Formula & Symmetry & Method & V/N [Å^3/atom] & expt. \\
\hline
NiHf$_{2}$N & Cmcm, #63 & DFT-r2SCAN & 13.9 & - \\
WNaF$_{6}$ & P$\bar{1}$, #2 & r²SCAN+U+rVV10 & 13.9 & - \\
AlGa$_{3}$Se$_{4}$ & P6$_{3}$mc, #186 & r²SCAN+rVV10 & 24.6 & - \\
CaTlNaBr$_{6}$ & P$\bar{3}$1c, #163 & r²SCAN+rVV10 & 31.4 & - \\
DyTl$_{3}$As$_{2}$O$_{6}$ & P$\bar{3}$m1, #164 & DFT-r2SCAN & 18.4 & - \\
La2Ir4PdGe3 & P-4m2 & DFT-r2SCAN & 18.8 & - \\
NbCuS$_{3}$ & Pnma, #62 & DFT-r2SCAN & 20.0 & - \\
MnCaSi & P4/nmm, #129 & r²SCAN+rVV10 & 20.5 & volume = 20.81 Å³/atom (diffraction) \\